Computed values

SrCa4Ag5 (space group P4/mmm), biaxially strained by -0.5% in the (001) plane / mTASK / electronic density of states near the Fermi level (within about 0.2 eV) 0.621 states/eV per atom
YAuTe2 (space group R-3m) / GGA-PBEsol / electronic density of states near the Fermi level (within about 0.2 eV) 0.047 states/eV per atom
Nb5Ag3 (space group Cmm2) / r²SCAN / electronic density of states near the Fermi level (within about 0.2 eV) 0.797 states/eV per atom
KBaTa2O6 (space group Fm-3m) / DFT-LDA / electronic density of states near the Fermi level (within about 0.2 eV) 0.157 states/eV per atom
Ta3Co5 (space group Cmmm), under uniaxial strain of -1.2% in the [010] direction / TM / electronic density of states near the Fermi level (within about 0.2 eV) 0.918 states/eV per atom
rock-salt NpSb / HSE12s / electronic density of states near the Fermi level (within about 0.2 eV) 0.992 states/eV per atom / spin polarization near the Fermi level 78.89 % / max. atomic spin moment m_s 3.529 μB; vs measured: ordered moment 2.5 μB (polycrystal, for Np)
AuZn5 (space group P-62m) / r²SCAN / electronic density of states near the Fermi level (within about 0.2 eV) 0.156 states/eV per atom / relative energy vs. the Cmmm polymorph -46.76 meV atom⁻¹
Li2Ni3As (space group R-3m) / DFT-LDA / electronic density of states near the Fermi level (within about 0.2 eV) 0.523 states/eV per atom
CoSn2 (space group I4/mcm), -2.25% uniaxial strain along [001] / rVV10 / electronic density of states near the Fermi level (within about 0.2 eV) 0.472 states/eV per atom
V2MoCrN4 (space group P-6m2) / r²SCAN / electronic density of states near the Fermi level (within about 0.2 eV) 0.476 states/eV per atom / G_H 243.0 GPa / E_VRH 593.5 GPa / single-crystal elastic constant C11 628.4 GPa / single-crystal elastic constant C12 173.1 GPa / single-crystal elastic constant C13 196.3 GPa
AgAuO2 (space group Cmcm) / optB86b-vdW / electronic density of states near the Fermi level (within about 0.2 eV) 0.144 states/eV per atom
Ge2S3Te (space group P3m1) / SCAN / electronic density of states near the Fermi level (within about 0.2 eV) 0.339 states/eV per atom
Cu8Ga (space group I4/mmm), uniaxial strain ∥ [001]: +2%, transverse dimensions constant / r²SCAN / electronic density of states near the Fermi level (within about 0.2 eV) 0.309 states/eV per atom / strain energy E_s 2.298 meV atom⁻¹ / σ (uniaxial, tension positive) 3.450 GPa
ZrNbGa (space group I4/mmm), under uniaxial strain of +3% in the [110] direction / HSE / electronic density of states near the Fermi level (within about 0.2 eV) 0.688 states/eV per atom
Mg3Pt2Cd2 (space group R-3m) / DFT-LDA / electronic density of states near the Fermi level (within about 0.2 eV) 0.359 states/eV per atom
RhNi4 (space group I4/mmm), under biaxial strain of +2% in the (001) plane, other dimensions fixed / GGA-PBEsol / electronic density of states near the Fermi level (within about 0.2 eV) 1.676 states/eV per atom / spin polarization near the Fermi level -56.57 % / max. atomic spin moment m_s 0.688 μB / orbital magnetic moment of the most magnetic element 0.057 μB / strain energy E_s 13.00 meV atom⁻¹ / average of the two in-plane principal stresses (tension taken as positive) 9.216 GPa
HfZr2PtAu2Al3 (space group Amm2), biaxially strained by -3% in the (001) plane / GGA-PBEsol / electronic density of states near the Fermi level (within about 0.2 eV) 0.363 states/eV per atom / strain energy E_s 27.38 meV atom⁻¹ / average of the two in-plane principal stresses (tension taken as positive) -8.122 GPa
WTa2Co (space group R-3m) / r²SCAN / electronic density of states near the Fermi level (within about 0.2 eV) 1.015 states/eV per atom / mean carrier speed at the Fermi energy 3.109 10⁵ m/s
YSc2Te3 (space group P-3m1) / DFT-LDA / electronic density of states near the Fermi level (within about 0.2 eV) 0.735 states/eV per atom
In2Au2Sn3 (space group I4/mmm) / r²SCAN / electronic density of states near the Fermi level (within about 0.2 eV) 0.394 states/eV per atom
V3Cr3Ge2 (space group R32), biaxially strained by -0.8% in the (0001) plane / OFR2 / electronic density of states near the Fermi level (within about 0.2 eV) 0.490 states/eV per atom
Sr3Ag4Si2 (space group C2/m) / GGA-PBEsol / electronic density of states near the Fermi level (within about 0.2 eV) 0.489 states/eV per atom
MgZnPt3Si (space group R3m) / r2SCAN+D3(BJ) (remark: doubtful) / electronic density of states near the Fermi level (within about 0.2 eV) 0.169 states/eV per atom
CoPt3 (space group Pm-3m), +1.5% uniaxial strain along [110], other dimensions held / r²SCAN / electronic density of states near the Fermi level (within about 0.2 eV) 1.391 states/eV per atom / mean carrier speed at the Fermi energy 3.097 10⁵ m/s / spin polarization near the Fermi level -55.86 % / max. atomic spin moment m_s 2.272 μB / strain energy E_s 6.985 meV atom⁻¹ / σ (uniaxial, tension positive) 7.186 GPa; vs measured: unstrained CoPt3 (L1_2 ordered, Pm-3m): ordered moment 1.64 μB (for Co, bulk, chemically ordered, polarized neutron scattering)